{"formula": "CuSnBi", "sg": "F-43m, no. 216", "xc": "HSE12", "calculated band gap [eV]": 0.00}
{"formula": "GaAl2N3", "sg": "P-3m1", "case": "at 4 GPa", "observed": "GaAl2N3 (alloy, P63mc): band gap = 4.87 eV (film, optical transmittance and reflectance)", "xc": "HSE06", "calculated band gap [eV]": 4.44}